First-principles data

Co2S (space group Cmcm), at 2 GPa | rev-vdW-DF2 | atomic volume: 13.3 Å3/atom
Cu4Hf2STe5 (space group Cm) | MACE-MPA-0 (machine-learned potential) | lowest optical-branch frequency at the BZ center (negative for an imaginary mode): 40.88 1/cm
Hf2Ru9Sc (space group R-3m) | MACE-MPA-0 (machine-learned potential) (remark: without LO-TO splitting) | highest Γ-point phonon frequency: 291 1/cm
K2CuC2O6 (space group Fdd2), at 3 GPa | AM05 | calculated band gap Eg: 0.61 eV
NiPd2RuSi4 (space group Pm), -1% uniaxial strain along [010] | DFT-HSE06 | calculated band gap Eg: 0.00 eV
Cl2IKLi2 (space group I-42m) | AM05 (remark: doubtful) | hole effective mass mh* harmonically averaged over directions: 2.208 m_0
Ag2AuBa3Mg6Pt3 (space group Fmm2), +3% biaxial strain in the (010) plane | DFT-HSE06 (remark: doubtful: the average over energy may be far from the value at the Fermi level itself, and can even change the other way) | D(E) averaged from about 0.4 eV below to about 0.4 eV above EF: 0.374 states/eV per atom
Hg4SSeTe2 (space group C2/m) | vdW-DF2 | D(E) averaged from about 0.2 eV below to about 0.2 eV above EF: 0.671 states/eV per atom
C14H4S12 (space group P21) | DFT (LDA) (remark: doubtful) | me*: 5.01 m_0
CrPS2 (space group C2/m) | DFT-HSE06 | net magnetization: 0.00 μB/atom
Mg5ZnS2Te4 (space group P3m1) | PET-MAD-S 1.6 (machine-learned potential) | atomic volume: 28.9 Å3/atom
Ni3Sb (space group I4/mmm) | DFT-HSE06 | calculated band gap Eg: 0.00 eV
body-centered cubic sulfur(VI) fluoride | PET-OMAD-S+D3(BJ) (machine-learned potential) | atomic volume: 14.7 Å3/atom; vs expt.: SF6 (C2/m): volume 12.64 Å³/atom (diffraction)
Fe3SnU2 (space group P63/mmc) | MACE-MPA-0 (machine-learned potential) | stiffness matrix element C11: 185.2 GPa | stiffness matrix element C12: 145.3 GPa | stiffness matrix element C13: 112.2 GPa | stiffness matrix element C33: 208.8 GPa | stiffness matrix element C44: -4.75 GPa
Sb2B2P3As (space group P3m1) | PET-MAD-S 1.6 (machine-learned potential) (remark: without LO-TO splitting) | highest Γ-point phonon frequency: 825 1/cm
TiAl2 (space group Cmmm) | vdW-DF2 | atomic volume: 16.7 Å3/atom; vs expt.: volume 16.09 Å³/atom (diffraction)
Be3SeTe5Zn3 (space group P3m1) | MACE-MPA-0 (machine-learned potential) | K0: 56 GPa
Co2MnPt9 (space group P4/mmm) | DFT-r2SCAN | D(E) averaged from about 0.4 eV below to about 0.4 eV above EF: 0.746 states/eV per atom | spin polarization P close to the Fermi level: -8.70 % | arithmetic mean of the Voigt and Reuss shear moduli: 95.59 GPa | Young's modulus (Voigt–Reuss–Hill average): 253.0 GPa | stiffness matrix element C11: 331.9 GPa | stiffness matrix element C12: 197.6 GPa
Cu2NbRh2W (space group Imm2) | DFT-PBEsol | atomic volume: 13.9 Å3/atom
C7H9NO2S (space group P1), at 1 GPa | rev-vdW-DF2 (remark: doubtful) | hole effective mass mh* harmonically averaged over directions: 2.880 m_0
LiP2S6V (space group P2/c) | PBEsol+DMFT (remark: not the ground state) | calculated band gap Eg: 0.00 eV
Au6In5 (space group C2/m), -3% uniaxial strain along [100] | BLYP | D(E) averaged from about 0.4 eV below to about 0.4 eV above EF: 0.333 states/eV per atom
C22H14 (space group P-1), at 1 GPa | r2SCAN+D4 | atomic volume: 8.5 Å3/atom; vs expt.: C22H14 (P-1) at ambient pressure: volume 9.61 Å³/atom (103 K, diffraction)
Pt4SSe9Ti (space group P3m1) | r2SCAN+rVV10 (remark: without LO-TO splitting) | highest Γ-point phonon frequency: 314 1/cm